First-principles data

Within r²SCAN0, Cd4SbAsI2 [I-4] is found to have a theoretical direct gap E_g,dir of 2.281 eV.
ZrHf2S2Se4 [P3m1] (on the lattice of ZrPt2S2Se4) was studied in M06-SX, where its theoretical direct gap E_g,dir equals 1.568 eV.
chalcopyrite MgSiN2 [I-42d] (+4.5% uniaxial strain along [110], other dimensions held) was studied in GAM, where its theoretical direct gap E_g,dir equals 3.958 eV. Experiment gives MgSiN2 (Pna21) a smallest direct gap of 6.35 eV (film, optical transmittance).
Within HSE06, cotunnite-type calcium difluoride is found to have a theoretical direct gap E_g,dir of 10.02 eV. In the lab, CaF2 (Fm-3m) shows a smallest direct gap of 12.1 eV (far-UV reflectance).
Within HSE06, beryllium monoxide (BeO) [P4₂/mnm, no. 136] (ε_[110] = +1%, uniaxial) is found to have a theoretical direct gap E_g,dir of 9.158 eV, an E_strained − E_unstrained of 0.795 meV/atom and a uniaxial stress (tension positive) of 3.605 GPa. As measured, unstrained BeO (P63mc) has a band gap of 10.59 eV (ground-state structure, not zinc-blende; at Γ).
Within HSE06, Zn₄GeSe₅ [I4, no. 79] is found to have a theoretical direct gap E_g,dir of 1.815 eV.
lithium tetrathiophosphate (Li₃PS₄) [I4̄3m, no. 217] was studied in HSE06, where its theoretical direct gap E_g,dir equals 2.904 eV.
Ca₂Ba₃As₄ [C2/m, no. 12] was studied in HLE17, where its theoretical direct gap E_g,dir equals 0.361 eV.
Within PBEsol, TiSn₂O₄ [P4₂/mbc, no. 135] is found to have a theoretical direct gap E_g,dir of 1.115 eV. As measured, it has an optical gap of 1.5 eV (roughly, the onset of the photovoltage, at an unstated temperature, by surface photovoltage spectroscopy, on a powder).
Within GW (G0W0 from HSE06), AgLi₃Cl₄ [R3m, no. 160] (+1% (0001) biaxial strain) is found to have a theoretical direct gap E_g,dir of 5.543 eV.
NbGaBa₂O₆ [Fm3̄m, no. 225] (-1.5% (111) biaxial strain) was studied in HISS, where its theoretical direct gap E_g,dir equals 5.575 eV.
Au2SiS3 [Cc] was studied in evGW@r²SCAN, where its theoretical direct gap E_g,dir equals 2.994 eV.